Calculated properties

compound & symmetry & functional & mean atomic volume [Å³/atom] & lab value \\
\hline
LaIrGa3 & I4mm & r²SCAN & 19.9 & - \\
D1a WNi$_{4}$ & - & MACE-MPA-0 (machine-learned potential) & 11.8 & volume = 11.67 Å³/atom (diffraction) \\